With r2SCAN, we obtain for EuGeTaO<sub>6</sub> (P312, trigonal) a V/N of 12.6 Å3/atom. Calculations on SmSeO<sub>3</sub>Cl (Pnma, orthorhombic) with r2SCAN+rVV10 yield a V/N of 19.0 Å3/atom. With HSE06, we obtain for BeLiF<sub>3</sub> (Ibam, orthorhombic) a V/N of 12.3 Å3/atom. Calculations on CaSO<sub>4</sub> (Cmcm, orthorhombic) (treated as non-magnetic) with PBE yield a V/N of 13.3 Å3/atom. When CaSO4 (Cmcm) is measured, the volume is 12.73 Å³/atom (diffraction). Calculations on K<sub>3</sub>O<sub>3</sub>N (I4cm, tetragonal) with r2SCAN yield a V/N of 19.0 Å3/atom. Measurements on it find a volume of 19.74 Å³/atom (diffraction). With HSE06+D3, we obtain for BiLiS<sub>2</sub> (R-3m, rhombohedral) a V/N of 19.9 Å3/atom. Calculations on HfZrIr (Fmmm) with r2SCAN yield a V/N of 20.1 Å3/atom. With r2SCAN, we obtain for Heusler MnCo<sub>2</sub>Sb (Fm-3m, cubic) a V/N of 13.3 Å3/atom. Calculations on HgH<sub>2</sub> (Cmc2<sub>1</sub>, orthorhombic) with r2SCAN+D4 yield a V/N of 16.2 Å3/atom. Calculations on RbSb (P2<sub>1</sub>2<sub>1</sub>2<sub>1</sub>, orthorhombic) with r2SCAN+rVV10 yield a V/N of 41.9 Å3/atom. In experiments on RbSb (P212121), the volume is 42.17 Å³/atom (diffraction). Calculations on ZnAuLa (Pnma, orthorhombic) with PBE yield a V/N of 23.2 Å3/atom. Calculations on PtTcSc<sub>2</sub> (Fm-3m, cubic) with r2SCAN yield a V/N of 16.9 Å3/atom. With r2SCAN, we obtain for EuAgBi (Pnma) a V/N of 27.9 Å3/atom. When EuAgBi (P63/mmc) is measured, the volume is 27.94 Å³/atom (diffraction). Calculations on BeBa<sub>2</sub>Si<sub>2</sub>O<sub>7</sub> (P-42<sub>1</sub>m, tetragonal) with r2SCAN yield a V/N of 13.9 Å3/atom. With r2SCAN+rVV10, we obtain for KAuBr3Cl (P-1) a V/N of 29.8 Å3/atom. With r2SCAN+U, we obtain for LiMnO<sub>5</sub>As (P-1, triclinic) a V/N of 10.3 Å3/atom. Calculations on BaLaAlTiO6 (R3m) with r2SCAN yield a V/N of 11.8 Å3/atom. Calculations on PtNd (Cmcm, orthorhombic) with PBE yield a V/N of 24.5 Å3/atom. In the lab, PtNd (Cmcm) shows a volume of 23.51 Å³/atom (diffraction). With r2SCAN, we obtain for Ba<sub>3</sub>Si<sub>8</sub> (R32, rhombohedral) a V/N of 26.6 Å3/atom. Calculations on AlLiS<sub>2</sub> (P4<sub>1</sub>2<sub>1</sub>2, tetragonal) with r2SCAN+rVV10 yield a V/N of 20.2 Å3/atom. Calculations on Pt<sub>9</sub>Ru<sub>3</sub>Cr<sub>4</sub> (I4/mmm, tetragonal) with PBE yield a V/N of 14.6 Å3/atom. With r2SCAN+rVV10, we obtain for BiKGeS<sub>4</sub> (P2<sub>1</sub>/c, monoclinic) a V/N of 25.8 Å3/atom. When BiKGeS4 (P21/c) is measured, the volume is 26.33 Å³/atom (93 K, diffraction). With r2SCAN, we obtain for Hg<sub>6</sub>Ge<sub>3</sub>Se<sub>11</sub> (P1, triclinic) (treated as non-magnetic) a V/N of 29.2 Å3/atom. With r2SCAN, we obtain for CaBaLi<sub>2</sub>N<sub>2</sub> (Pmn2<sub>1</sub>, orthorhombic) a V/N of 16.3 Å3/atom. With r2SCAN+rVV10, we obtain for RuUSb (P-62m, hexagonal) a V/N of 20.9 Å3/atom. With HSEsol, we obtain for ScHS (P6<sub>3</sub>/mmc, hexagonal) a V/N of 12.2 Å3/atom. Calculations on Ni<sub>3</sub>Rb<sub>2</sub>Se<sub>4</sub> (P6<sub>3</sub>/mmc, hexagonal) with PBE yield a V/N of 27.0 Å3/atom. Calculations on Sr<sub>3</sub>BrClF<sub>4</sub> (Cmmm, orthorhombic) with PBE yield a V/N of 20.0 Å3/atom. Calculations on AuLiBr<sub>4</sub> (C2/c, monoclinic) with HSE06+D3 yield a V/N of 25.8 Å3/atom. Calculations on BeCoMgH<sub>5</sub> (P4/nmm, tetragonal) (treated as non-magnetic) with r2SCAN yield a V/N of 6.7 Å3/atom. With r2SCAN, we obtain for LuNaRb<sub>2</sub>F<sub>6</sub> (C2/m, monoclinic) a V/N of 16.8 Å3/atom. Calculations on Li3Ti4O9 (Amm2) with r2SCAN yield a V/N of 10.2 Å3/atom.